DFT results

Calculations on FeIr7 (I4/mmm) with DFT (PBEsol) yield a density of states within about 0.4 eV of the Fermi level of 0.956 states/eV per atom and a largest spin moment on one atom of 2.657 μB.
With SOGGA, we obtain for Nb5VNi2 (P-4m2) a density of states within about 0.4 eV of the Fermi level of 1.180 states/eV per atom and an energy of mixing from V3Ni and Nb3Ni in the Pm-3n structure of 27.10 meV/atom.
Calculations on W substituting for Rh in L12 TaRh3 (Pm-3m) (1 in 24) with DFT (PBEsol) yield a substitution energy of 1.2 eV.
With DFT-LDA, we obtain for a neutral arsenic-on-scandium antisite (next to 4 As and 2 Se) in Sc2AsSe (No. 123) (32-atom cell) a density of states within about 0.4 eV of the Fermi level of 0.435 states/eV per atom.
Calculations on the (1 0 0) surface plane of Nb3MoCN2 (No. 71) (10.9 Å film) with MVS yield a work function of 3.3 eV.
With PBEsol+D3(BJ), we obtain for the (1 1 1) surface plane of antifluorite magnesium germanide (No. 225) (3.7 Å film) an electron affinity of 2.9 eV.
With DFT (PBEsol), we obtain for Rb2PdSe2 (Immm) an energy of formation of -0.9 eV/atom.
With r2SCAN+D3(BJ)-ATM, we obtain for iodine-site selenium (site 2 of 3) in ordered TiBr0.5I2.5 (No. 38) (1 in 20) (remark: doubtful: the cells may differ in a second way, such as a distortion that only some of them made, so their differences needn't come from the stated change) a computed gap between filled and empty levels of 0.149 eV.
Calculations on the (0 1 0) surface plane of TiWNi2Si2 (No. 11) (9.0 Å film) with DFT-LDA yield a work function of 4.9 eV.
With r2SCAN meta-GGA, we obtain for the (0001) surface plane of Sc4RhNi2 (No. 166) (7.2 Å film) a mean distance to the nearest neighbour of 2.684 Å, a distance between the film's outermost nuclei of 5.447 Å and a shortest distance between two atoms of 2.654 Å.
With HSE06 hybrid DFT, we obtain for a neutral iridium-on-platinum antisite in LaIr3Pt2 (No. 191) (36-atom cell) a density of states within about 0.4 eV of the Fermi level of 0.572 states/eV per atom.
With HSE06 hybrid DFT, we obtain for yttrium tantalate (No. 31) a computed smallest direct gap of 4.895 eV. Measurements on YTaO4 (C2/c) find an optical gap of 5.0 eV (single crystal, absorption edge from Tauc plots of polarized transmittance).
With optB86b-vdW, we obtain for Ca2SnTe3 (No. 164) (remark: doubtful: it includes the strain energy of another functional's geometry) an energy of formation of -1.2 eV/atom.
Calculations on In3Au2SbP4 (No. 8) with MACE-MPA-0 (machine-learned potential) yield an elastic Debye temperature of 191.9 K.
Calculations on a neutral S vacancy (site 1 of 7) in W3VS7Se (Pm) (24-atom cell) with HSE06+D3(BJ) yield a density of states within about 0.4 eV of the Fermi level of 0.086 states/eV per atom, a spin polarisation near the Fermi level of -51.13 %, a net spin moment of the cell of 1.98 μB and a largest spin moment on one atom of 1.213 μB.
With r2SCAN+SOC, we obtain for a neutral iridium vacancy (site 2 of 3) in Sr2Ir4InGe3 (No. 115) (30-atom cell, from the pure elements) (remark: doubtful: it includes the strain energy of another functional's geometry) a defect formation energy of 1.3 eV.
Calculations on a neutral nitrogen vacancy (4-fold site) in ordered Sc0.5Al0.5N (No. 26) (32-atom cell, from the pure elements) with r2SCAN meta-GGA (remark: doubtful: it includes the strain energy of another functional's geometry) yield a defect formation energy of 4.5 eV.
With r2SCAN meta-GGA, we obtain for CdAl4Sb4Se (No. 8) an onset of strong absorption (10 per μm) of 2.554 eV, a reflectance at 589 nm of 32.29 %, a refractive index at 589 nm of 3.627, an extinction coefficient at 589 nm of 0.132, a refractive index at 193 nm of 1.062 and an extinction coefficient at 193 nm of 2.273.
Calculations on a neutral cobalt vacancy (6-fold site) in Zr4Co7Ge6 (No. 229) (34-atom cell, from the pure elements) with DFT (PBEsol) yield a defect formation energy of 2.2 eV.
Calculations on strontium-site lanthanum in Sr2Pd6BSi (No. 166) (1 in 8) with r2SCAN+SOC yield a density of states within about 0.4 eV of the Fermi level of 0.397 states/eV per atom.
With r2SCAN+rVV10, we obtain for Mg3Lu2ScN3O3 (C2/m) (remark: doubtful: it includes the strain energy of another functional's geometry) an energy of mixing from MgScNO and MgLuNO in the P4/mmm structure of 7.745 meV/atom.
With r2SCAN meta-GGA, we obtain for Ga4B2As5Sb (No. 156) a lattice constant a of 3.869 Å and a lattice constant c of 19.12 Å.
With DFT-LDA, we obtain for indium-site zinc in antiperovskite Ni3InN (1 in 8) a density of states within about 0.4 eV of the Fermi level of 0.518 states/eV per atom.
Calculations on Hf4AuGaN2 (No. 187) with HSE06 hybrid DFT yield a density of states within about 0.4 eV of the Fermi level of 0.265 states/eV per atom.
With r2SCAN+SOC, we obtain for the (1 0 0) surface plane of MgY4Te5 (No. 87) (9.6 Å film) a work function of 3.1 eV.
Calculations on antimony-site arsenic (site 2 of 3) in La2Pd3AuSb4 (No. 21) (1 in 12) with HSE06 hybrid DFT yield a density of states within about 0.4 eV of the Fermi level of 0.296 states/eV per atom.
Calculations on the (11-20) surface of Hg3ZnSe2Te2 (R3m) (6.6 Å film) with r2SCAN meta-GGA yield a surface energy of 0.2 J/m2.
With WC, we obtain for the (0 0 1) surface plane of Mg8Ga (No. 139) (6.6 Å film) a work function of 2.9 eV.
Calculations on Hf6VSb2 (No. 157) with HISS yield a density of states within about 0.4 eV of the Fermi level of 0.538 states/eV per atom.
Calculations on Nb2Mn2FeAl (No. 63) with PET-OMat-S (machine-learned potential) yield an energy of formation of -0.3 eV/atom.
With DFT-LDA, we obtain for Zn substituting for Si in C40 CrSi2 (P6222) (1 in 18) a net spin moment of the cell of 0.001 μB and a largest spin moment on one atom of 0.000 μB.
With HSE06 hybrid DFT, we obtain for a neutral barium vacancy in Ba6Pt2Au (No. 162) (27-atom cell) (remark: doubtful) a density of states within about 0.4 eV of the Fermi level of 0.531 states/eV per atom.